Simulation summary

Formula; Space group; Theory; Result; experimental value
GaAs; -; DFT-PBEsol; "shear modulus (Hill average) 43.01 GPa; Young's modulus (Hill average) 107.0 GPa; elastic constant C11 109.6 GPa; elastic constant C12 49.66 GPa; elastic constant C44 54.79 GPa; Poisson's ratio (Hill average) 0.244"; shear modulus 46.6 GPa, Young's modulus 120 GPa (zincblende), C11 118.8 GPa (single crystal, 298 K, adiabatic), C12 53.8 GPa (zincblende, 300 K, recommended value), C44 60 GPa (cubic), Poisson's ratio 0.29 (sphalerite)
In2PAs; P-4m2; GFN1-xTB (tight binding); "shear modulus (Hill average) 18.97 GPa; Young's modulus (Hill average) 51.50 GPa; elastic constant C11 90.68 GPa; elastic constant C12 38.82 GPa; elastic constant C13 51.20 GPa; elastic constant C33 77.07 GPa"; -
Zn5CdTe2SSe3; Cm; PET-OMAD-S (machine-learned potential); "shear modulus (Hill average) 23.82 GPa; Young's modulus (Hill average) 62.66 GPa; highest zone-centre vibration of the computed cell 288.1 cm⁻¹; energy of mixing from CdZn5S3Se3 and CdZn5Te3Se3 in the Cm structure 5.661 meV/atom; Poisson's ratio (Hill average) 0.315; longitudinal speed of sound in a polycrystal 4.031 km/s"; -
CuCoTi2; P2_1/m; EAM (force field); "shear modulus (Hill average) 33.07 GPa; Young's modulus (Hill average) 90.72 GPa"; -